Compound, Space group, System, Method, Theoretical band gap Eg [eV], measured
InGa2AlO6, #146, +0.5% equibiaxial strain in (0001), HSE06@PBE, 3.92, -
ditungsten nitride, #162, +2% equibiaxial strain in (0001), optB88-vdW, 0.00, -
SnSSe, #164, in the unit cell of MoSSe, DFT-LDA, 0.00, "SnSSe (alloy, P-3m1): band gap = 1.59 eV (nanostructure, diffuse reflectance)"
PbSn4SeTe4, I4/mmm, "+2% biaxial strain in the (001) plane, other dimensions held", DFT (PBEsol), 0.00, -
WRuC, #160, -, optB88-vdW, 0.00, -
CoAgAs4, P21/c, -, BLYP, 0.00, -
Ba4HgCdSn2, #166, -, DFT (PBE), 0.00, -
Si6C5Ge, #156, under 4.5 GPa pressure, DFT (PBE), 0.00, -
Hg2Cd4Se3Te3, P3m1, on the lattice of Hg2Zn4Se3Te3, hybrid DFT (HSE06), 0.25, -
Hf2Zr2Si3Ge, #6, -2.4% equibiaxial strain in (001), SCAN, 0.00, -
Pb2ZrNbO6, #123, "uniaxial [001] strain of +3%, laterally clamped", TPSS, 0.00, -
HfZr3Se8, I-42m, -, HSE06@PBE, 1.43, -
PdCuTi4, P4/mmm, on the lattice of PdCuAl4, vdW-DF, 0.00, -
Al3P2As, P3m1, -, PBEsol+D3(BJ), 1.17, -
AgH4GaO4, #10, under 2 GPa pressure, HSE06@PBE, 2.70, -
Bi4PO4I, #12, -, hybrid DFT (HSE06), 1.03, -
CdSnO2, #6, in the unit cell of MgSnO2, hybrid DFT (HSE06), 0.94, -
titanium monoarsenide, #194, shear strain of +4.5% between the [1-100] and [11-20] directions, DFT (PBEsol), 0.00, -
HfVO4, Cmmm, "+1.6% uniaxial strain along [100], other dimensions held", DFT (PBEsol), 0.00, -
ReFePdNi5, #123, -, DFT (PBE), 0.00, -
rock-salt HfN, Fm-3m, -0.5% biaxial strain in the (001) plane, DFT (PBEsol), 0.00, "unstrained HfN (Fm-3m): band gap = 0 eV (a metal, no gap)"
aluminium nitride, -, -, HSE06@PBE, 5.54, "band gap = 6.2 eV (wurtzite, 298 K)"
Ge2SiN4, #122, -1% equibiaxial strain in (001), HSE06@PBE, 4.24, -
KLiTaNbO6, #146, -, HSEsol, 4.15, -